rhombohedral InGaO3 (space group No. 148) / MACE-MPA-0+D3(BJ) (machine-learned potential) / V/N 11.3 Å3/atom [experimental value: InGaO3 (P63/mmc): volume = 11.42 Å³/atom (diffraction)]